CaCu5-type LaNi5 (space group P6/mmm, No. 191) by revPBE+D3 → atomic volume 13.7 Å3/atom; vs expt.: volume 14.42 Å³/atom (diffraction)
Ni3P (space group I-4, No. 82) by MACE-MPA-0 (a learned potential that was trained on PBE), at its own relaxed structure and not DFT's → atomic volume 11.0 Å3/atom; vs expt.: volume 10.98 Å³/atom (diffraction)
B6P (space group R-3m, No. 166) by DFT (r2SCAN) → atomic volume 8.7 Å3/atom
CrS (space group C2/c) by RPBE → atomic volume 16.1 Å3/atom; vs expt.: CrS (P63/mmc): volume 14.81 Å³/atom (diffraction)
rock-salt SmTe, 4f electrons in the valence by DFT (r2SCAN) → atomic volume 34.8 Å3/atom
HfMo2 (space group Fd-3m, No. 227) by optB88-vdW → atomic volume 18.0 Å3/atom; vs expt.: volume 17.93 Å³/atom (diffraction)
AgGeYb (space group P-62m, No. 189) by revPBE → atomic volume 21.8 Å3/atom; vs expt.: volume 19.81 Å³/atom (diffraction)
Bi3FeMo2O12 (space group C2/c, No. 15) by r²SCAN+D3 (remark: D3 may have made this false) → atomic volume 13.6 Å3/atom
hexagonal Mn5Si3 by RPBE → atomic volume 12.7 Å3/atom; vs expt.: volume 12.38 Å³/atom (diffraction)
As2BaMn2 (space group I4/mmm, No. 139) by BEEF-vdW → atomic volume 23.3 Å3/atom
C2NiY (space group Amm2, No. 38) by hybrid DFT (HSE06) → atomic volume 12.0 Å3/atom
CsCl-type AlRh by vdW-DF-cx → atomic volume 13.2 Å3/atom
KTP-type O5PTiTl by HSEsol → atomic volume 13.6 Å3/atom; vs expt.: volume 13.72 Å³/atom (293 K, diffraction)
chalcopyrite AgInS2 (space group I-42d, No. 122) by HSE06+D3 → atomic volume 23.7 Å3/atom; vs expt.: volume 24.16 Å³/atom (diffraction)
Na2IrO3 (space group C2/m) by BEEF-vdW → atomic volume 11.8 Å3/atom
tetragonal BiIO by vdW-DF2 → atomic volume 27.8 Å3/atom; vs expt.: volume 24.34 Å³/atom (295 K, diffraction)
ThCr2Si2-type As2BaPd2 by hybrid DFT (HSE06) → atomic volume 20.9 Å3/atom
monoclinic GaTe (space group C2/m, No. 12) by DFT (r2SCAN) → atomic volume 32.1 Å3/atom; vs expt.: volume 29.94 Å³/atom (diffraction)
AlNTi2 MAX phase by hybrid DFT (HSE06) → atomic volume 12.9 Å3/atom
Ag2Nb(S2)(P2S6) (space group Pnma) by r²SCAN0 → atomic volume 21.5 Å3/atom; vs expt.: volume 20.92 Å³/atom (diffraction)
CdCsSe3Sm (space group Cmcm, No. 63) by optB88-vdW → atomic volume 32.3 Å3/atom; vs expt.: volume 31.66 Å³/atom (153 K, diffraction)
rock-salt BaSe by DFT (PBEsol) → atomic volume 35.1 Å3/atom; vs expt.: volume 35.94 Å³/atom (diffraction)
Re4Si7 (space group Cm, No. 8) by BLYP → atomic volume 14.6 Å3/atom
CsCuZrS3 (space group Cmcm) by PBE+D3 → atomic volume 23.2 Å3/atom